{"formula": "ordered chalcopyrite zinc tin diphosphide", "xc": "optB88-vdW", "aggregate shear modulus [GPa]": 38.3, "orientation-averaged Young's modulus [GPa]": 96.1, "isotropic Poisson ratio ν": 0.254, "elastic tensor component C11 [GPa]": 98.4, "elastic tensor component C12 [GPa]": 48.1, "elastic tensor component C13 [GPa]": 48.0}
{"formula": "KNbO3 (potassium metaniobate)", "sg": "Pm-3m", "xc": "PBEsol", "bulk modulus B [GPa]": 191, "observed": "KNbO3 (Amm2): bulk modulus = 142 GPa (high-pressure X-ray diffraction)"}
{"formula": "chalcanthite (CuSO4·5H2O)", "xc": "r²SCAN0", "E_form [eV per atom]": -1.17, "observed": "formation enthalpy = -2279.6 kJ/mol for CuSO4(H2O)5 (chalcanthite, 298.15 K)"}
{"formula": "A15 trivanadium silicide", "xc": "r2SCAN", "E_form [eV per atom]": -0.51, "observed": "formation enthalpy = -185.6 kJ/mol (powder, calorimetry)"}
{"formula": "FeAl2O4", "sg": "Fd-3m", "xc": "HSE06", "Fe spin magnetic moment ms [μ_B]": 3.31}
{"formula": "alpha-manganese(II) molybdate", "sg": "C2/m", "xc": "HSE06", "Mn spin magnetic moment ms [μ_B]": 4.20}
{"formula": "CaB6 (calcium boride)", "sg": "Pm-3m", "xc": "vdW-DF-cx", "bulk modulus B [GPa]": 150, "observed": "bulk modulus = 170 GPa (powder, synchrotron XRD in a diamond anvil cell at room temperature)"}
{"formula": "Ba2V4Te3O18", "sg": "C2/c", "xc": "revPBE+D3", "cell parameter a [Å]": 19.924, "cell length b [Å]": 5.571, "c-axis length [Å]": 14.815, "angle between the a and c axes [°]": 98.69}
{"formula": "rock salt magnesium monosulfide", "xc": "PBE0", "elastic tensor component C33 [GPa]": 150, "elastic tensor component C44 [GPa]": 58.3, "elastic tensor component C66 [GPa]": 58.3}
{"formula": "Pb2Nb2O3(SeO3)4", "sg": "C2/c", "xc": "RPBE", "cell parameter a [Å]": 27.199, "cell length b [Å]": 7.414, "c-axis length [Å]": 8.146, "angle between the a and c axes [°]": 94.40}
{"formula": "B33 ZrNi", "sg": "Cmcm", "xc": "PET-OMATPES (a learned potential that was trained on r²SCAN), at its own relaxed structure and not DFT's", "E_form [eV per atom]": -0.46, "observed": "formation enthalpy = -101 kJ/mol (298 K, direct synthesis calorimetry)"}
{"formula": "CrB-type yttrium monosilicide", "sg": "Cmcm", "xc": "BLYP", "cell parameter a [Å]": 4.340, "cell length b [Å]": 10.681, "c-axis length [Å]": 3.897, "observed": "a = 4.26, b = 10.53, c = 3.83 Å (orthorhombic Cmcm, 300 K, powder XRD, on the paper's own axes)"}
{"formula": "β-brass (CuZn)", "xc": "r²SCANh", "E_form [eV per atom]": -0.12, "observed": "formation enthalpy = -0.124 eV/atom"}
{"formula": "L12 Zr3Al", "xc": "vdW-DF3-opt2", "cell parameter a [Å]": 4.349, "observed": "a = 4.37 Å (L1_2)"}
{"formula": "MgZn2-type ScFe2", "xc": "LAK", "E_form [eV per atom]": -0.07}
{"formula": "BeTe", "sg": "F-43m", "xc": "PBE", "E_form [eV per atom]": -0.36}